Computed values

Formula & Space group & Case & Method & Remark & Result & experiment \\
\hline
3R-silver gallate & - & under an applied pressure of 2.5 GPa & HSE06 hybrid DFT & - & computed lowest direct band-gap energy E$_{dir}$ 3.541 eV & AgGaO2 (Pna21) at ambient pressure: band gap 2.2 eV (powder) \\
magnesium monoxide (MgO) & - & +1.2% isotropic strain within the (110) plane & DD-r²SCANH & - & computed lowest direct band-gap energy E$_{dir}$ 8.202 eV & unstrained MgO (Fm-3m): band gap 7.8 eV (direct) \\
indium orthovanadate-V & - & - & DD-PBE0 & - & computed lowest direct band-gap energy E$_{dir}$ 3.007 eV & - \\
ZnInGaS4 & I-4 & - & HSE06 hybrid DFT & - & computed lowest direct band-gap energy E$_{dir}$ 2.859 eV; directionally averaged hole effective mass (harmonic mean) 0.515 m0 & - \\
GaB2Sb3 & P3m1 & - & HSE12 & doubtful & computed lowest direct band-gap energy E$_{dir}$ 0.701 eV & - \\
gray elemental selenium & - & +3% strain along [0001], no Poisson relaxation & MVS & - & computed lowest direct band-gap energy E$_{dir}$ 1.422 eV & unstrained Se (P3221): smallest direct gap 1.95 eV (at an unstated temperature) \\
Na2SiSeO6 & R3 & - & r²SCAN0 & - & computed lowest direct band-gap energy E$_{dir}$ 6.808 eV & - \\
AlN & P42/mnm & at 12 GPa & HSE06 hybrid DFT & - & computed lowest direct band-gap energy E$_{dir}$ 5.609 eV & AlN (F-43m): smallest direct gap 5.93 eV (film, spectroscopic ellipsometry) \\